Calculated properties

With DFT-PBE, we obtain for KMgH₃ (Pm3̄m) (-0.75% equibiaxial strain in (001)) (remark: without LO-TO splitting) a highest optical phonon frequency at Γ of 1191 cm⁻¹.
As measured, Si0.75Ge0.25 (diamond-type random alloy, Fd-3m) has a highest zone-centre phonon of 502 cm⁻¹ (film, 300 K, Raman scattering). With Tersoff (force field), we obtain for GeSi₃ (Pmc2₁) ([001]–[100] shear strain: +6.75%) (remark: without LO-TO splitting) a highest optical phonon frequency at Γ of 526 cm⁻¹.
With PET-OMAD-S (machine-learned potential), we obtain for HfZr (P6̄m2) (-4.5% (0001) biaxial strain, out-of-plane dimension fixed) (remark: without LO-TO splitting) a highest optical phonon frequency at Γ of 152 cm⁻¹.
Calculations on PtInAl (F4̄3m) (+1.2% equibiaxial strain in (001)) with DFT-PBEsol (remark: without LO-TO splitting) yield a highest optical phonon frequency at Γ of 228 cm⁻¹.
Calculations on beta-CoAl with AM05 (remark: without LO-TO splitting) yield a highest optical phonon frequency at Γ of 350 cm⁻¹.
Measurements on unstrained Cu2O (Pn-3m) find a highest zone-centre phonon of 79 meV (Γ4- (Γ15-) mode). Calculations on cuprite (Cu₂O) (+1.6% equibiaxial strain in (001)) with CHGNet 0.3.0 (machine-learned potential) (remark: without LO-TO splitting) yield a highest optical phonon frequency at Γ of 533 cm⁻¹.
Calculations on sederholmite (NiSe) (at 7.5 GPa) with PET-OMat-S (machine-learned potential) (remark: without LO-TO splitting) yield a highest optical phonon frequency at Γ of 255 cm⁻¹.
With PET-OMAD-S+D3(BJ) (machine-learned potential), we obtain for ScSbSe₂Te (R3m) (remark: without LO-TO splitting) a highest optical phonon frequency at Γ of 265 cm⁻¹.
In the lab, unstrained InSb (zinc blende, F-43m) shows a highest zone-centre phonon of 180 cm⁻¹ (Raman spectroscopy). Calculations on InSb (F4̄3m) (using the GaSb cell parameters) with DFT (LDA) (remark: without LO-TO splitting) yield a highest optical phonon frequency at Γ of 235 cm⁻¹.
With DFT-PBE, we obtain for α′-Ag₃In (+3% [001] uniaxial strain) (remark: doubtful: the k-mesh, or the interpolation on it, may be too coarse; without LO-TO splitting) a highest optical phonon frequency at Γ of 141 cm⁻¹.
With SevenNet-l3i5 (machine-learned potential), we obtain for FeNi₃B₃ (Cc) (remark: without LO-TO splitting) a highest optical phonon frequency at Γ of 695 cm⁻¹.
With DFT-PBEsol, we obtain for CSi₂O₆ (C2) (remark: without LO-TO splitting) a highest optical phonon frequency at Γ of 1167 cm⁻¹.
Calculations on Ge₂Si (I4̄m2) (+1% equibiaxial strain in (110)) with PET-MAD-S 1.6 (machine-learned potential) (remark: without LO-TO splitting) yield a highest optical phonon frequency at Γ of 394 cm⁻¹.
With DFT-PBEsol, we obtain for WC-type MoN (+2% axial strain along [11̄00] at fixed cross-section) (remark: without LO-TO splitting) a highest optical phonon frequency at Γ of 493 cm⁻¹.
With Stillinger-Weber (force field), we obtain for Cd₂HgS₃ (I4̄m2) (+2% equibiaxial strain in (001)) (remark: without LO-TO splitting) a highest optical phonon frequency at Γ of 373 cm⁻¹.
With PBE+D3(BJ), we obtain for In₂SeS (R3m) (+1.5% [0001] uniaxial strain) (remark: without LO-TO splitting) a highest optical phonon frequency at Γ of 263 cm⁻¹.